Calculated properties

At the DFT-PBEsol level, ordered Na0.25Li0.75VO3 (space group No. 5) shows an E_form of -2.39 eV per atom.
At the SevenNet-l3i5 (machine-learned potential) level, MoRe3S3Se2Te3 (space group No. 8) (remark: doubtful: it includes the strain energy of another functional's geometry) shows an E_form of -0.27 eV per atom.
According to DFT-PBEsol, Pb4S2SeSnTe2 (space group No. 44) (remark: doubtful: it includes the strain energy of another functional's geometry) has an E_form of -0.40 eV per atom.
At the PET-OMat-S+D3(BJ) (machine-learned potential) level, Ga2InN3 (space group No. 8) shows an E_form of -0.38 eV per atom.
According to PET-OMat-S (machine-learned potential), 1T-chromium ditelluride (remark: doubtful: it includes the strain energy of another functional's geometry) has an E_form of -0.19 eV per atom.
At the vdW-DF-cx level, ordered RuGe0.25Si0.75 (space group No. 146) (remark: doubtful: it includes the strain energy of another functional's geometry) shows an E_form of -0.53 eV per atom.
According to WC, AsGaIn2Sb2 (space group No. 44) (remark: doubtful: it includes the strain energy of another functional's geometry) has an E_form of -0.11 eV per atom.
At the PET-OMat-S (machine-learned potential) level, Sr-122 (space group No. 139) shows an E_form of -0.52 eV per atom.
At the DFT (LDA) level, ordered In0.6Ga0.2Al0.2P0.4As0.6 (space group No. 8) (remark: doubtful: it includes the strain energy of another functional's geometry) shows an E_form of -0.28 eV per atom.
At the AM05 level, As2In3P (space group No. 25) (remark: doubtful: it includes the strain energy of another functional's geometry) shows an E_form of -0.21 eV per atom.
According to DFT-PBEsol, CdCu2Li (space group No. 194) has an E_form of 0.00 eV per atom.
According to DFT-PBEsol, ordered Cd0.75Zn0.25S (space group No. 215) has an E_form of -0.66 eV per atom.
At the r2SCAN+D3(BJ)-ATM level, ordered HfSnSe3.5S0.5 (space group No. 8) (remark: doubtful: it includes the strain energy of another functional's geometry) shows an E_form of -1.03 eV per atom.
At the DFT-r2SCAN level, IrPd2Ni3Si3 (space group Amm2) shows an E_form of -0.59 eV per atom.
At the r2SCAN+rVV10 level, ordered Mg0.25Zn0.25Cd0.5O (space group No. 36) (remark: doubtful: it includes the strain energy of another functional's geometry) shows an E_form of -1.75 eV per atom.
According to DFT (LDA), ordered Ti0.5Zr0.5O2 (space group No. 4) has an E_form of -3.65 eV per atom. When ZrTiO4 (alloy, Pbcn) is measured, the formation enthalpy is -2024 kJ/mol, or -3.496 eV/atom (298.15 K, oxide-melt solution calorimetry).
According to SevenNet-l3i5 (machine-learned potential), cubic rubidium hexabromostannate has an E_form of -1.31 eV per atom.
At the DFT-PBEsol level, ordered Sc0.8Al0.2N (space group No. 87) shows an E_form of -1.88 eV per atom.
At the DFT-PBEsol level, Al4Ni3Pt (space group No. 65) shows an E_form of -0.75 eV per atom.
At the DFT-PBE level, F3La2N3Y2 (space group No. 6) shows an E_form of -2.47 eV per atom.
According to DFT (LDA), B20 nickel monosilicide (remark: doubtful: it includes the strain energy of another functional's geometry) has an E_form of -0.52 eV per atom. When NiSi (Pnma) is measured, the formation enthalpy is -20.6 kcal/mol (298 K).
At the DFT (LDA) level, CrSi2V5 (space group No. 115) (remark: doubtful: it includes the strain energy of another functional's geometry) shows an E_form of -0.50 eV per atom.
According to DFT (LDA), NbMoW2Se8 (space group Pmm2) has an E_form of -0.66 eV per atom.
At the SCAN level, Al6As3P2Sb (space group No. 8) (remark: doubtful: it includes the strain energy of another functional's geometry) shows an E_form of -0.56 eV per atom.